DFT results

* MgCdZn2S4 (No. 156), +1% biaxial strain parallel to (0001), zero out-of-plane strain: DFT (PBEsol) (remark: without LO-TO splitting) highest phonon wavenumber at q = 0 (without LO–TO splitting) 370 1/cm
* SiGe (No. 8), +0.8% isotropic strain within the (010) plane: DFT (PBEsol) computed band gap E_g 0.38 eV [lab value: Si0.5Ge0.5 (alloy, amorphous): optical gap 1.43 eV (film, hydrogenated a-Si,Ge:H, about 50 at.% Ge, magnetron sputtered, Tauc plot)]
* manganese selenate (No. 63), without spin polarization: SCAN total energy relative to the ferromagnetically initialized calculation 1344 meV per Mn atom
* CaPdF6 (No. 148), -3% isotropic strain within the (0001) plane: DFT (PBEsol) out-of-plane strain ε_⊥ for the (0001) orientation 2.335 %
* L12 PdCu3, P4/mmm starting geometry (form 2): r2SCAN meta-GGA mean density of states in a window of roughly ±0.2 eV centred on E_F 0.344 states/eV per atom
* Hf2ZrNbO8 (No. 21): r2SCAN meta-GGA average volume per atom 13.8 Å3/atom
* K2Na2OI2 (No. 139): r2SCAN meta-GGA m_e* 0.34 mₑ
* LuYIn2 (No. 225): r2SCAN meta-GGA average volume per atom 25.6 Å3/atom
* TiGe (No. 216): HSE06 hybrid DFT (remark: doubtful: the step to a band edge, which was taken from another method's bands, may not hold here) computed E_g^dir 0.790 eV
* CrVTe4 (No. 10): rev-vdW-DF2 formation energy -0.21 eV/atom
* Sc2YN3 (No. 12): SevenNet-0 (machine-learned potential) lowest ω_opt(Γ) (< 0 if imaginary) 132.6 1/cm
* HfPbSi2O8 (No. 47): PBE0@PBE computed band gap E_g 2.74 eV
* Sr2ZrSnO6 (No. 87): r2SCAN meta-GGA computed band gap E_g 4.49 eV
* TiNiGePb (Pmn21): optB88-vdW average volume per atom 18.9 Å3/atom
* VNiGe2Si2 (No. 22): DFT (PBEsol) average volume per atom 13.4 Å3/atom
* LaBa2NbO6 (Amm2), on the lattice of LaPb2NbO6: DFT (PBE) mean nearest-neighbor separation 2.158 Å, mean bond length between the Ba site and its 3 nearest neighbours 2.697 Å
* B2 ScRu, -0.75% isotropic strain within the (001) plane: DFT (PBE) mean density of states in a window of roughly ±0.2 eV centred on E_F 0.951 states/eV per atom, Fermi velocity averaged over the Fermi surface 5.016 10⁵ m/s, elastic strain energy 1.663 meV atom⁻¹, half-trace of the in-plane stress tensor (compression negative) -2.009 GPa
* TlInSeTe (No. 46), +1% isotropic strain within the (010) plane: HSE06@PBE computed E_g^dir 0.798 eV
* MgPbZn3S5 (No. 160), at the lattice parameters of MgCdZn3S5: PW91 m_e* 1.00 mₑ
* Co3Fe2 (No. 12): DFT (PBEsol) average volume per atom 10.7 Å3/atom
* InGaN2 (No. 115), uniaxial strain ∥ [110]: +1%: PET-OMAD-S (machine-learned potential) elastic strain energy 0.502 meV atom⁻¹, uniaxial stress (tension positive) 1.204 GPa
* MnNi6Al (No. 123): r2SCAN meta-GGA mean density of states in a window of roughly ±0.2 eV centred on E_F 0.549 states/eV per atom, spin polarization near the Fermi level -24.43 %, highest spin moment of any atom 3.645 μB
* HgCd2Zn2S5 (No. 160), +3% biaxial strain parallel to (0001), zero out-of-plane strain: DFT (PBEsol) computed band gap E_g 0.50 eV
* wurtzite AlAs (P63mc): PBEsol0 computed band gap E_g 3.03 eV [lab value: AlAs (F-43m): band gap 2.16 eV]
* Bi2InSbTe6, atomically thin sheet, under an in-plane biaxial strain of +1%: PET-OMat-S (machine-learned potential) elastic strain energy 1.295 meV atom⁻¹, mean in-plane 2D stress (positive = tensile) 0.616 N/m
* Ag3Sb (Pmm2): r2SCAN meta-GGA longest Sb bond length in the first coordination shell 3.234 Å
* δ′-niobium mononitride (No. 194): r2SCAN meta-GGA average volume per atom 10.7 Å3/atom [lab value: volume 10.55 Å³/atom (diffraction)]
* S3Cl2 (P21/c): r²SCAN+D3(BJ) (remark: doubtful) m_e* 0.94 mₑ
* LuInGaAlO6 (No. 8), under uniaxial strain of +2.4% in the [010] direction, other dimensions fixed: DFT (PBE) m_e* 0.29 mₑ
* BaSr2Ti2SnO9 (No. 156), +2% isotropic strain within the (11-20) plane: rigid-ion Morse (force field) elastic strain energy 10.11 meV atom⁻¹, half-trace of the in-plane stress tensor (compression negative) 6.161 GPa
* BiInSe3, atomically thin sheet, under an in-plane biaxial strain of -1.6%: DFT (PBE) mean nearest-neighbor separation 2.805 Å, distance between the outermost atomic planes 6.826 Å, minimum first-shell distance around In 2.685 Å, longest In bond length in the first coordination shell 2.964 Å
* NbSi7C8 (P3m1): PET-OMAD-S (machine-learned potential) average volume per atom 10.8 Å3/atom